First-principles data

[r²SCAN+rVV10] Ba1 Cu1 Te3 Y1 (Cmcm), substitutional bromine on the tellurium site (6-fold site), substituted fraction x = 1/18: calculated width of the largest electronic gap close to E_F = 0.795 eV, calculated HOMO-LUMO energy gap ΔE_HL = 0.000 eV
[LDA] F3 Y1 (P-3c1): calculated width of the largest electronic gap close to E_F = 7.860 eV, calculated HOMO-LUMO energy gap ΔE_HL = 7.860 eV
[MN15-L] InAl2N2P (Cm), O substituting for N (site 3 of 4), 1 in 12: calculated width of the largest electronic gap close to E_F = 0.423 eV, calculated HOMO-LUMO energy gap ΔE_HL = 0.000 eV
[HSE] Cd2 Cs1 P2 Rb1 (P-3m1), neutral cesium-on-rubidium antisite, 24-atom supercell: calculated width of the largest electronic gap close to E_F = 1.027 eV, calculated HOMO-LUMO energy gap ΔE_HL = 1.027 eV
[DD-RSH-CAM] Al1 In2 N6 Sc3 (P-3m1), neutral indium monovacancy, 36-atom supercell (remark: doubtful: the moment doesn't fit the electron count, so bands are partly filled on this k-mesh): calculated width of the largest electronic gap close to E_F = 2.512 eV, calculated HOMO-LUMO energy gap ΔE_HL = 0.000 eV, total spin magnetic moment of the cell = 0.778 μ_B, maximum site-projected spin moment = 0.163 μ_B
[DD-r²SCANH] MgCdSSe (Pm): calculated width of the largest electronic gap close to E_F = 3.199 eV, calculated HOMO-LUMO energy gap ΔE_HL = 3.199 eV
[HISS] Al3NPAs (P1): calculated width of the largest electronic gap close to E_F = 0.611 eV, calculated HOMO-LUMO energy gap ΔE_HL = 0.611 eV
[HSE] perovskite YTiO3 (Pnma): calculated width of the largest electronic gap close to E_F = 2.862 eV, calculated HOMO-LUMO energy gap ΔE_HL = 2.102 eV, maximum site-projected spin moment = 0.733 μ_B [observed: band gap = 0.6 eV (single crystal, 4 K, absorption onset), ordered moment = 0.753 μB (for Ti, 2 K, neutron powder diffraction)]
[DD-r²SCANH] Cs3 F6 Y1 (P-1), substitutional oxygen on the fluorine site (site 1 of 3), substituted fraction x = 1/18 (remark: doubtful): calculated width of the largest electronic gap close to E_F = 7.780 eV
[HSE06+D3(BJ)] Hf2 S8 Sn1 V1 (P2/m), neutral sulfur monovacancy (next to 1 Hf and 2 V), 36-atom supercell: calculated width of the largest electronic gap close to E_F = 1.009 eV, calculated HOMO-LUMO energy gap ΔE_HL = 1.009 eV, total spin magnetic moment of the cell = 5 μ_B, maximum site-projected spin moment = 1.996 μ_B
[r²SCAN+D3(BJ)-ATM] wurtzite-stannite Cu2ZnSiSe4: calculated width of the largest electronic gap close to E_F = 0.920 eV, calculated HOMO-LUMO energy gap ΔE_HL = 0.920 eV [observed: band gap = 2.2 eV (orthorhombic, wurtzite-derived)]
[r²SCAN] ilmenite-type ZnTiO3 (R-3), substitutional nickel on the zinc site, 25% Ni-doped: calculated width of the largest electronic gap close to E_F = 2.677 eV, calculated HOMO-LUMO energy gap ΔE_HL = 2.677 eV [observed: undoped ZnTiO3 (R-3): band gap = 3.1 eV]
[r²SCAN0] Al3 As2 Ga1 P2 (P-4m2): calculated width of the largest electronic gap close to E_F = 2.997 eV, calculated HOMO-LUMO energy gap ΔE_HL = 2.997 eV
[B3PW91] Cd7 S5 Se3 Zn1 (P3m1): calculated width of the largest electronic gap close to E_F = 1.974 eV, calculated HOMO-LUMO energy gap ΔE_HL = 1.974 eV
[HSE] Cs1 F6 K1 Se1 (P312), neutral selenium self-interstitial, 27-atom supercell: calculated width of the largest electronic gap close to E_F = 3.064 eV, calculated HOMO-LUMO energy gap ΔE_HL = 1.841 eV, total spin magnetic moment of the cell = 2 μ_B, maximum site-projected spin moment = 1.126 μ_B
[HSE] C1 Si1 (P3m1): calculated width of the largest electronic gap close to E_F = 2.669 eV, calculated HOMO-LUMO energy gap ΔE_HL = 2.669 eV [observed: C1 Si1 (phase not stated): band gap = 2.3 eV (298 K, one of two polymorphs)]
[MN12-SX] Cd4HgZnSe6 (P3m1), neutral Se interstitial, 48-atom cell: calculated width of the largest electronic gap close to E_F = 0.859 eV, calculated HOMO-LUMO energy gap ΔE_HL = 0.859 eV
[HSE] In5Al3As8 (R3m): calculated width of the largest electronic gap close to E_F = 1.056 eV, calculated HOMO-LUMO energy gap ΔE_HL = 1.056 eV
[HSE] Li4NbFe3O12 (P2) (remark: not the ground state): calculated width of the largest electronic gap close to E_F = 1.119 eV, calculated HOMO-LUMO energy gap ΔE_HL = 1.119 eV, maximum site-projected spin moment = 2.713 μ_B
[DD-RSH-CAM] La2 Lu2 O9 Y2 (P-3m1), substitutional zirconium on the yttrium site, substituted fraction x = 1/6: calculated width of the largest electronic gap close to E_F = 4.193 eV, calculated HOMO-LUMO energy gap ΔE_HL = 1.921 eV, total spin magnetic moment of the cell = 1 μ_B, maximum site-projected spin moment = 0.046 μ_B
[AM05] Cl6 Cs1 Mg1 Tl1 (P312) (remark: doubtful): calculated width of the largest electronic gap close to E_F = 3.092 eV
[HSE] Ag1 F4 Rh1 (P2_1/c), substitutional palladium on the rhodium site, substituted fraction x = 1/4: calculated width of the largest electronic gap close to E_F = 1.752 eV, calculated HOMO-LUMO energy gap ΔE_HL = 1.752 eV, total spin magnetic moment of the cell = 1 μ_B, maximum site-projected spin moment = 0.682 μ_B
[B1WC] Ag1 In1 O5 Se1 (C2/c), neutral indium monovacancy, 32-atom supercell: calculated width of the largest electronic gap close to E_F = 0.836 eV, calculated HOMO-LUMO energy gap ΔE_HL = 0.000 eV, total spin magnetic moment of the cell = 1.002 μ_B, maximum site-projected spin moment = 0.507 μ_B
[HISS] Cu2 Ni1 O4 Sn1 (P2/m): calculated width of the largest electronic gap close to E_F = 2.829 eV, calculated HOMO-LUMO energy gap ΔE_HL = 2.829 eV, maximum site-projected spin moment = 1.765 μ_B
[HSE] Bi2 Fe1 O6 Ti1 (R3): calculated width of the largest electronic gap close to E_F = 2.301 eV, calculated HOMO-LUMO energy gap ΔE_HL = 2.301 eV, maximum site-projected spin moment = 3.546 μ_B
[TPSSh] S1 Se1 Zn2 (Cm): calculated width of the largest electronic gap close to E_F = 2.507 eV, calculated HOMO-LUMO energy gap ΔE_HL = 2.507 eV
[DD-PBE0] Ba2 Ga1 Li1 S4 (P2_1/m), substitutional arsenic on the sulfur site (site 1 of 3), substituted fraction x = 1/16: calculated width of the largest electronic gap close to E_F = 1.843 eV, calculated HOMO-LUMO energy gap ΔE_HL = 1.843 eV, total spin magnetic moment of the cell = 1 μ_B, maximum site-projected spin moment = 0.350 μ_B [observed: undoped Ba2 Ga1 Li1 S4 (P21/m): band gap = 3.54 eV (diffuse reflectance)]
[GGA-PBEsol] ilmenite-type MgSiO3, substitutional chromium on the silicon site, substituted fraction x = 1/8: calculated width of the largest electronic gap close to E_F = 1.628 eV, calculated HOMO-LUMO energy gap ΔE_HL = 0.000 eV [observed: undoped MgSiO3 (enstatite, Pbca): band gap = 8.8 eV (300 K, normal-incidence specular reflectance)]
[r²SCAN] Ba2 O6 Ti1 Zr1 (Fm-3m), neutral zirconium-on-titanium antisite, 40-atom supercell: calculated width of the largest electronic gap close to E_F = 2.905 eV, calculated HOMO-LUMO energy gap ΔE_HL = 2.905 eV [observed: undoped Ba2 O6 Ti1 Zr1 (alloy, Pm-3m): band gap = 3.3 eV (diffuse reflectance)]
[r²SCAN] Al3 In5 P7 Sb1 (Pm): calculated width of the largest electronic gap close to E_F = 1.139 eV, calculated HOMO-LUMO energy gap ΔE_HL = 1.139 eV
[HSE] LiRuF6 (P312), neutral He interstitial, 24-atom cell: calculated width of the largest electronic gap close to E_F = 3.440 eV, calculated HOMO-LUMO energy gap ΔE_HL = 3.440 eV, total spin magnetic moment of the cell = 9 μ_B, maximum site-projected spin moment = 2.274 μ_B
[DD-RSH-CAM] Bi2 O1 S2 (P4/nmm), substitutional antimony on the bismuth site (4-fold site), 25% Sb-doped (remark: doubtful): calculated width of the largest electronic gap close to E_F = 1.004 eV, calculated HOMO-LUMO energy gap ΔE_HL = 1.004 eV [observed: undoped Bi2 O1 S2 (tetragonal layered, CeOBiS2 type, P4/nmm): band gap = 0.99 eV (powder, diffuse reflectance)]